Calculated properties

[PBEsol+D3] SrTe2O6 (Cmcm) (remark: doubtful: it includes the strain energy of another functional's geometry): E_form = -1.6 eV per atom
[DFT-r2SCAN] Hf₈C₃N₅ (P-1, No. 2), neutral hafnium vacancy (site 2 of 4), relative to the pure elements, supercell of 32 atoms: defect formation energy = 4.9 eV
[DFT-PBE] ZnInGaTe₄ (I-4, No. 82): direction-averaged hole mass mh (harmonic mean) = 0.196 mₑ, G_VRH = 16.11 GPa, VRH-averaged elastic modulus E = 40.23 GPa, elastic stiffness constant C11 = 41.76 GPa, elastic stiffness constant C12 = 23.08 GPa, elastic stiffness constant C13 = 17.73 GPa
[DFT-PBE] NiFe (R-3m, No. 166), (11-20) slab, d_slab = 7.4 Å: vacuum work function = 4.2 eV
[rev-vdW-DF2] PdTe2 (Pa-3), neutral Pd vacancy, 24-atom cell, Te-rich (remark: doubtful): defect formation energy = 0.2 eV
[PET-OMAD-S (machine-learned potential)] Ti2NbN3 (I4/mmm), (001) surface, 19.2 Å film: E_surf = 1.3 J/m2
[DFT-PBE] In₄GaP₂As₃ (Imm2, No. 44), (100) slab, d_slab = 8.5 Å: E_vac − E_VBM = 5.0 eV
[HSE06@PBE] Ga₂PAs (P3m1, No. 156), (11-20) slab, d_slab = 3.9 Å: calculated E_gap = 2.6 eV; vs lab value: bulk Ga2PAs (alloy, F-43m): band gap = 2.0 eV (300 K)
[DFT (LDA)] aluminum(III) oxide (R3m, No. 160), (11-20) slab, d_slab = 7.5 Å (remark: doubtful: it includes the strain energy of another functional's geometry): E_surf = 2.0 J/m2; vs lab value: Al2O3 (phase not stated): mean surface energy = 0.9 J/m²
[SevenNet-0 (machine-learned potential)] Hf₄CN₃ (Pm-3m, No. 221): ΘD (elastic) = 419.9 K
[DFT-PBEsol] HfZrS4 (P21/m), (010) surface, 7.5 Å film: calculated E_gap = 1.1 eV
[DFT-PBEsol] BaSrHfTiO₆ (Pmmm, No. 47) (remark: doubtful: the cell and its end members may not have kept one structure): E_mix (ref. BaSrTi₂O₆ and BaSrHf₂O₆, both P4/mmm) = 12.37 meV per atom
[DFT-PBEsol] Ta₂TiC₃ (C2/m, No. 12), (100) slab, d_slab = 6.6 Å: E_surf = 1.9 J/m2
[DFT-PBEsol] Ba₂SnPbO₆ (I4/m, No. 87), (100) slab, d_slab = 5.9 Å: E_surf = 0.8 J/m2
[SevenNet-l3i5+D3(BJ) (machine-learned potential)] Zr₂N₂ClBr (R3m, No. 160): elastic stiffness constant C44 = 13.33 GPa, Voigt-Reuss-Hill Poisson ratio ν_VRH = 0.303
[DFT (LDA)] Te₂Se (C2, No. 5): mixing enthalpy (reference states: Se and Te, both in space group P3121) = -12.07 meV per atom
[SevenNet-l3i5 (machine-learned potential)] Mo₆C₅ (C2/m, No. 12): bulk modulus B = 251 GPa
[PET-MAD-S 1.6 (machine-learned potential)] AuLiZn2 (Fm-3m), neutral Au-on-Li antisite, 32-atom cell, from the pure elements: defect formation energy = 0.6 eV
[RPBE] LuScSi₂O₇ (C2, No. 5), nitrogen-on-oxygen substitution (site 3 of 4), substitution level 1/21 (remark: doubtful: it includes the strain energy of another functional's geometry): substitution energy E_sub = 4.7 eV
[HSE03] Hf₃S₄Se₂ (P3m1, No. 156): calculated widest band gap in the vicinity of the Fermi level = 1.019 eV, calculated energy of the lowest unoccupied state relative to the highest occupied state = 1.019 eV
[DFT-PBEsol] rock-salt hafnium(III) nitride (Fm-3m, No. 225), tungsten-on-hafnium substitution, doped with 25% tungsten: D(E) averaged from about 0.4 eV below to about 0.4 eV above EF = 0.388 states/eV per atom
[DFT-r2SCAN] strontium iron arsenide (I4/mmm, No. 139) (remark: doubtful): D(E) averaged from about 0.2 eV below to about 0.2 eV above EF = 0.580 states/eV per atom
[DFT (LDA)] ZrTiS₆ (Pm, No. 6) (remark: doubtful: it includes the strain energy of another functional's geometry): E_mix (ref. TiS₃ and ZrS₃, both P21/m) = 18.19 meV per atom
[DFT-r2SCAN] Th₂SiGe, (010)-cut slab, slab thickness of about 12 Å, indexed in the ordered cell, Th atoms nearest the surface replaced with Sc: vacuum work function = 3.7 eV